DFT results

zirconium niobium nitride (Zr2NbN3) (P-3m1, No. 164) / SevenNet-0 (machine-learned potential) / volume 11.9 Å³ per atom
BrCl5CsPdRb (Imm2, No. 44) / PET-OMAD-S+D3(BJ) (machine-learned potential) / volume 26.2 Å³ per atom
CaZn2Sb2 (P-3m1) / PET-OMat-S (machine-learned potential) / volume 26.2 Å³ per atom; vs measured: volume 25.50 Å³/atom (diffraction)
ordered In0.8Al0.2Sb (Cm, No. 8) / DFT-PBEsol / volume 33.4 Å³ per atom
orthorhombic nickel germanide (Pnma, No. 62) / DFT-PBEsol / volume 13.1 Å³ per atom; vs measured: volume 13.40 Å³/atom (diffraction)
BiSb3Se2Te4 (Cm, No. 8) / PET-OMat-S (machine-learned potential) / volume 33.6 Å³ per atom
MgZnCd3O5 (Cm) / SevenNet-l3i5 (machine-learned potential) / volume 15.0 Å³ per atom
ordered SnTe0.5S0.5 (P4/mmm, No. 123) / DFT-r2SCAN / volume 28.6 Å³ per atom
PtNiSi2 (Pmn21) / DFT-PBE / volume 13.9 Å³ per atom
AlBN2 (P3m1, No. 156) / DFT-PBE / volume 8.4 Å³ per atom
Sn2SSe (Amm2) / rev-vdW-DF2 / volume 25.5 Å³ per atom
ordered Mg0.75Cd0.25 (P63/mmc, No. 194) / PET-OMat-S (machine-learned potential) / volume 21.9 Å³ per atom
gold lead germanide (Au4PbGe) (I-4m2, No. 119) / DFT-PBE / volume 21.3 Å³ per atom
ordered In0.5Al0.5Sb0.25P0.25As0.5 (Pm, No. 6) / MACE-MPA-0 (machine-learned potential) / volume 26.8 Å³ per atom
Bi2Ge2S5 (Cm, No. 8) / PET-OMat-S (machine-learned potential) / volume 25.9 Å³ per atom
ordered In0.25Ga0.25Al0.5N (Pm, No. 6) / MACE-MPA-0 (machine-learned potential) / volume 12.1 Å³ per atom